Calculated properties

Task: estimate the BEEF-vdW result for CdI2-type magnesium diiodide [P-3m1].
Answer: cell volume per atom 38.0 Å^3/atom
Experimentally, it has a volume of 34.18 Å³/atom (150 K, diffraction).